| Formula | Symmetry | Case | Theory | Remark | Result | measured |
|---|---|---|---|---|---|---|
| CoPtNi4Cu2 | P3m1 | 1 + 1 superlattice | PBEsol | - | DOS within ~0.4 eV of EF 1.223 states/eV per atom; spin polarisation near the Fermi level -58.54 %; largest local spin magnetic moment μ_spin 1.707 μ_B | - |
| orthorhombic Ga2NP | #31 | - | PBEsol | - | a-axis lattice constant 3.481 Å; unit-cell parameter b 6.156 Å; unit cell dimension c 5.697 Å; crystallographic density Dx 5.017 g/cm^3; mean nearest-neighbor separation 2.055 Å; average nearest-neighbor distance around P (CN = 4) 2.296 Å | - |
| niobium disulphide (NbS2) | - | ultrathin sheet | rVV10 | - | DOS within ~0.2 eV of EF 0.653 states/eV per atom | - |
| InGaTe2 | - | ultrathin sheet, bilayer, parallel stacking, Te above a hollow site | r2SCAN+D4 | - | bilayer binding energy 0.197 J/m² | - |
| monoclinic NbMoNi6 | #11 | SL with (m, n) = (2, 2) | PET-OMat-S (machine-learned potential) | - | incompressibility 219 GPa | - |
| hexagonal MoTaS4 | #187 | - | PBE+D3(BJ) | - | a-axis lattice constant 3.228 Å; unit cell dimension c 11.99 Å; crystallographic density Dx 6.216 g/cm^3; mean nearest-neighbor separation 2.434 Å; average nearest-neighbor distance around S (CN = 3) 2.434 Å | - |
| trigonal GeSiCSn | #156 | - | PET-MAD-S 1.6 (machine-learned potential) | - | cell volume per atom 18.5 Å3/atom | - |
| hexagonal HfZrMo2N4 | #187 | SL with (m, n) = (1, 1) | PBE | - | cell volume per atom 11.1 Å3/atom | - |
| CoO2 | - | sheet, two layers, parallel, O over O | LDA+U | - | largest local spin magnetic moment μ_spin 1.077 μ_B | - |
| rhodium metal (Rh) | - | - | PBE | - | crystallographic density Dx 12.18 g/cm^3; mean nearest-neighbor separation 2.708 Å; a-axis lattice constant 3.829 Å; average nearest-neighbor distance around Rh (CN = 12) 2.708 Å | density = 12.4 g/cm³ (fcc, 298 K), a = 3.804 Å (fcc, 298 K) |
| NiPtPd2Si4 | Pm | 1 + 1 superlattice | PBEsol | doubtful: it includes the strain energy of another functional's geometry | formation energy per atom -0.62 eV atom⁻¹ | - |
| Cd2Hg2SeSTe2 | Pmm2 | 1 + 1 superlattice | Stillinger-Weber (force field) | - | incompressibility 48 GPa | - |
| gallium(III) nitride (GaN) | - | - | PBE | - | cell volume per atom 11.8 Å3/atom | volume = 11.52 Å³/atom (diffraction) |
| Cu2AgIn | P4/mmm | - | PET-MAD-S 1.6 (machine-learned potential) | - | polycrystalline shear modulus in the Voigt-Reuss-Hill approximation 31.20 GPa; modulus of elasticity (Hill average) 85.03 GPa; maximum zone-centre vibrational frequency of the computational cell 184.5 cm-1 | - |
| IrPtCo2Si4 | Pm | 1 + 1 superlattice | PBE | - | average nearest-neighbor distance around Pt (CN = 10) 2.646 Å; average nearest-neighbor distance around Ir (CN = 10) 2.626 Å | - |
| trigonal H2CaCdO2Cl2 | #156 | SL with (m, n) = (2, 2) | r²SCAN | doubtful | hole effective mass (harmonic mean over directions) 2.630 m_0 | - |
| Na2Sb2S3Te | Cm | - | PBE | - | electron effective mass m* 0.22 m_0 | - |
| In2GaSe4 | - | ultrathin sheet | PBE+D3(BJ) | doubtful | work function 4.12 eV | - |
| monoclinic Cd2TeSe | #12 | - | PET-OMat-S (machine-learned potential) | - | formation energy per atom -0.38 eV atom⁻¹ | - |
| platinum(IV) sulfide (PtS2) | - | ultrathin sheet, two monolayers stacked with a 180° twist, sulfur above sulfur | PBE+D3(BJ) | - | ionization potential (IP) 6.03 eV | - |
| orthorhombic Ta3AsP2 | #44 | - | PBE | - | cell volume per atom 16.5 Å3/atom | - |
| rhombohedral Bi2FeRuO6 | #146 | SL with (m, n) = (1, 1) | SevenNet-0 (machine-learned potential) | - | Debye temperature ΘD from the average sound velocity 253.9 K | - |
| Mg2LiAu | P-3m1 | 3 + 3 superlattice | SevenNet-l3i5 (machine-learned potential) | - | polycrystalline shear modulus in the Voigt-Reuss-Hill approximation 8.78 GPa; modulus of elasticity (Hill average) 24.71 GPa; ν_VRH 0.407; longitudinal wave speed cL in a polycrystal 3.159 km s⁻¹; polycrystalline transverse sound velocity 1.251 km s⁻¹; Debye temperature ΘD from the average sound velocity 159.0 K | - |
| trigonal silver gallium oxide (AgGaO2) | #156 | - | LDA | - | formation energy per atom -1.19 eV atom⁻¹ | - |